Computed values

We ran HSE06 on calcium magnesium zinc nitride (Ca2MgZnN) (space group No. 123) and found that its volume is 20.7 Å³/atom.

When ordered Hf0.5Zr0.5Si2 (space group No. 2) is calculated with PBEsol, the volume is 16.1 Å³/atom.

We ran PET-OMat-S (machine-learned potential) on KBaHgSb (space group F-43m) and found that its volume is 37.0 Å³/atom.

We ran PBEsol on PtNiAuGa (space group P4mm) and found that its volume is 14.0 Å³/atom.

We ran MACE-MPA-0 (machine-learned potential) on VTiIn4F2Cl8 (space group No. 139) and found that its volume is 27.7 Å³/atom.

We ran PBEsol on the Os-Pd compound Os3Pd4 (space group No. 12) and found that its volume is 14.2 Å³/atom.

When Au2Ba8P2TeSeS2 (space group No. 6) is calculated with PET-OMAD-S (machine-learned potential), the volume is 35.2 Å³/atom.

When TiAlIr2Co4 (space group Pmm2) is calculated with PBEsol, the volume is 12.0 Å³/atom.

We ran r²SCAN+D3(BJ)-ATM on RuRh5Al6 (space group Immm) and found that its volume is 13.1 Å³/atom.

We ran PET-OMat-S (machine-learned potential) on Fe4Pt4Ni (space group I4/mmm) and found that its volume is 13.7 Å³/atom.

We ran rev-vdW-DF2 on Zr4O4Te3S (space group I4mm) and found that its volume is 19.0 Å³/atom.

We ran PET-OMAD-S+D3(BJ) (machine-learned potential) on Sr4SeSI4 (space group No. 12) and found that its volume is 34.4 Å³/atom.

When B2NP (space group R3m) is calculated with PBEsol, the volume is 8.7 Å³/atom.

We ran MACE-MPA-0+D3(BJ) (machine-learned potential) on 2H-NbLiS2 and found that its volume is 15.3 Å³/atom. Experimentally, it has a volume of 15.49 Å³/atom (diffraction).

We ran MEAM (force field) on Mn (space group P63/mmc) and found that its volume is 12.5 Å³/atom. Experiment gives Mn (I-43m) a volume of 12.20 Å³/atom (diffraction).

We ran r2SCAN on the Mg-Pd-Sn compound Mg6Pd5Sn (space group No. 71) and found that its volume is 16.7 Å³/atom.

When the La-Zn compound La3Zn2 (space group No. 139) is calculated with r2SCAN, the volume is 28.6 Å³/atom.

We ran MACE-MPA-0 (machine-learned potential) on MnP-type iron arsenide (space group No. 62) (remark: not the ground state) and found that its volume is 13.2 Å³/atom. Experimentally, it has a volume of 13.82 Å³/atom (diffraction).

When niobium iridium gallium antimonide (Nb2Ir2GaSb) (space group No. 122) is calculated with MACE-MPA-0+D3(BJ) (machine-learned potential), the volume is 19.0 Å³/atom.

When Tl2LaAcTe3Se (space group No. 6) is calculated with SevenNet-l3i5 (machine-learned potential), the volume is 39.0 Å³/atom.

When Mn2Pt5Zn (space group Pbam) is calculated with PBEsol, the volume is 14.3 Å³/atom.

We ran PBEsol on the Au-Cu-Al compound AuCu2Al3 (space group No. 123) and found that its volume is 14.2 Å³/atom.

We ran LDA on potassium ditungstate (space group No. 14) and found that its volume is 13.7 Å³/atom. As measured, K2W2O7 (P21/c) has a volume of 14.36 Å³/atom (diffraction).

When the Mn-Fe-Co compound MnFe2Co (space group No. 187) is calculated with MEAM (force field), the volume is 11.7 Å³/atom.

We ran HSE06 on MgGa8 (space group I4/mmm) and found that its volume is 18.5 Å³/atom.

We ran EAM (force field) on the Ti-Ni-Pd compound Ti2NiPd5 (space group No. 139) and found that its volume is 15.3 Å³/atom.

We ran PBEsol on strontium aluminum gallium arsenide (Sr3AlGaAs4) (space group No. 8) and found that its volume is 25.8 Å³/atom.

We ran PET-MAD-S 1.6 (machine-learned potential) on the Rh-Cu compound Rh3Cu (space group No. 187) and found that its volume is 13.4 Å³/atom.

When the Hf-Pt-Pb compound Hf2PtPb (space group No. 123) is calculated with HSE06, the volume is 20.0 Å³/atom.

We ran r2SCAN on Al3Mo4SiGe4 (space group No. 44) and found that its volume is 14.8 Å³/atom.

When yttrium silver selenide (YAgSe2) (space group No. 156) is calculated with PBEsol, the volume is 25.2 Å³/atom.

When ordered Zr0.25Ti0.75Se2 (space group No. 164) is calculated with rev-vdW-DF2, the volume is 22.4 Å³/atom.